Calculated properties

PBE run on LiSiNO (Pca21, no. 29), -1.2% [010] uniaxial strain finished: electron effective mass m* = 0.49 m0
SevenNet-0 (machine-learned potential) run on Nb2O5 (Cmmm), -0.8% uniaxial strain along [100] finished: V/N = 14.4 Å3/atom; vs measured: unstrained Nb2O5 (C2/c): volume = 11.91 Å³/atom (diffraction)
GW (G0W0 from PBE) run on Ge4SSe3 (Pm, no. 6), +0.5% isotropic strain within the (001) plane finished: calculated lowest direct band-gap energy E_dir = 1.397 eV
PBE run on K2ClBr (R-3m, no. 166), +3% [11-20] uniaxial strain finished: calculated VBM–CBM gap = 4.45 eV
rev-vdW-DF2 run on paraelectric antimony sulfide iodide finished: V/N = 30.1 Å3/atom; vs measured: volume = 29.49 Å³/atom (diffraction)
PBEsol run on VNbCN (R3m, no. 160), at the lattice parameters of TaNbCN finished: calculated VBM–CBM gap = 0.00 eV
PBE run on disilicon dinitride oxide (Si2N2O) (Cmc21, no. 36) finished: bulk elastic modulus = 131 GPa
PBEsol run on Pb4C3Ge (Amm2, no. 38), uniaxial ε_[001] = +2%, ε⊥ = 0 finished: nearest-neighbor distance averaged over all atoms = 2.367 Å, min. Ge–1NN distance = 2.616 Å, d_max from Ge to its first coordination shell = 2.623 Å
PBEsol run on Co3Ir2Si10 (R-3m), -2.4% biaxial strain in the (010) plane finished: V/N = 13.2 Å3/atom
SevenNet-0 (machine-learned potential) run on yttrium orthoferrite (YFeO3) (Pm-3m, no. 221) (remark: without LO-TO splitting) finished: maximum zone-center phonon frequency (no LO-TO splitting) = 730 1/cm
PBE run on barium monoferrite (BaFe2S4) (I4/m, no. 87), +1.6% isotropic strain within the (001) plane finished: directionally averaged hole effective mass (harmonic mean) = 2.092 m0, largest local magnetic moment (spin contribution) = 2.619 Bohr magnetons, strain energy Es = 2.047 meV per atom, mean in-plane stress σ∥ (positive = tensile) = 1.043 GPa
SCAN run on InGaSe2 (P4/mmm), +4.5% biaxial strain in the (001) plane finished: calculated VBM–CBM gap = 0.00 eV